Simulation summary

When Be3HgZn3Se7 (space group #160) is calculated with SevenNet-0 (machine-learned potential), the cell volume per atom is 21.8 A^3/atom. We ran LDA on SiS2 (space group #137) and found that its cell volume per atom is 19.8 A^3/atom. Measurements on SiS2 (I-42d) find a volume of 21.34 Å³/atom (diffraction). We ran HSE06 on Hf3RhCo2Al3 (space group P-62m) (remark: doubtful: it relaxed to a cell whose proportions differ from the given one's by over 8%) and found that its cell volume per atom is 15.7 A^3/atom. We ran TM on Al2Ti2O7 (space group #15) (at 3 GPa) and found that its cell volume per atom is 11.5 A^3/atom. We ran PET-OMat-S (machine-learned potential) on Ti4CoGa3 (space group #25) and found that its cell volume per atom is 15.6 A^3/atom. We ran PET-OMat-S (machine-learned potential) on ZrVCu2Ga4 (space group P4mm) (+3% uniaxial strain along [100]) and found that its cell volume per atom is 15.8 A^3/atom. We ran SevenNet-0 (machine-learned potential) on ordered Hf0.5Ti0.5Ir3 (space group #225) and found that its cell volume per atom is 15.1 A^3/atom. When ordered Pb2SnSe1.5Te1.5 (space group #8) (at 1.5 GPa) is calculated with PBEsol, the cell volume per atom is 29.2 A^3/atom. When In2O3 (space group #60) is calculated with LDA, the cell volume per atom is 12.2 A^3/atom. When In2O3 (R-3c) is measured, the volume is 12.61 Å³/atom (diffraction). When CuAlOTe (space group #129) is calculated with BEEF-vdW, the cell volume per atom is 16.2 A^3/atom. We ran rigid-ion Morse (force field) on SrCu2O2 (space group I41/amd) (remark: doubtful: it relaxed to a cell whose proportions differ from the given one's by over 8%) and found that its cell volume per atom is 13.7 A^3/atom. We ran vdW-DF2 on Sc3NiZn2 (space group #164) (at 6 GPa) and found that its cell volume per atom is 17.4 A^3/atom. We ran PBEsol on HfWTi2Si4 (space group Pmm2) and found that its cell volume per atom is 15.2 A^3/atom. We ran HISS on Sc2Co9Ga (space group P4/mmm) and found that its cell volume per atom is 13.7 A^3/atom. When NaCl-type HgO (at 4 GPa) is calculated with MS2, the cell volume per atom is 14.0 A^3/atom. When HgO (Imm2) at ambient pressure is measured, the volume is 16.13 Å³/atom (diffraction). We ran PBEsol on NbMo2O8 (space group C2/m) and found that its cell volume per atom is 16.2 A^3/atom. We ran PBEsol on La4Ge2SSe (space group Imma) (Imma order with 62% unlike pairs) and found that its cell volume per atom is 27.7 A^3/atom. We ran r2SCAN on GeTeF6 (space group #148) (at 10 GPa) and found that its cell volume per atom is 13.0 A^3/atom. We ran optPBE-vdW on Cu2ZnGeTe4 (space group #82) (uniaxially strained by +1.5% along [001]) and found that its cell volume per atom is 28.7 A^3/atom. We ran BEEF-vdW on TiV2SnS8 (space group #10) (remark: doubtful: it relaxed to a cell whose proportions differ from the given one's by over 8%) and found that its cell volume per atom is 21.5 A^3/atom. When Fe3AlInSi3 (space group #2) is calculated with PBEsol, the cell volume per atom is 12.7 A^3/atom. When WVO4 (space group #109) (uniaxially strained by +3% along [100]) is calculated with MACE-MPA-0 (machine-learned potential), the cell volume per atom is 11.7 A^3/atom. When Zr2N2Te (space group Immm) is calculated with PBEsol, the cell volume per atom is 19.1 A^3/atom. When NaLiRaSnTe4 (space group I-4) is calculated with PBEsol, the cell volume per atom is 34.7 A^3/atom.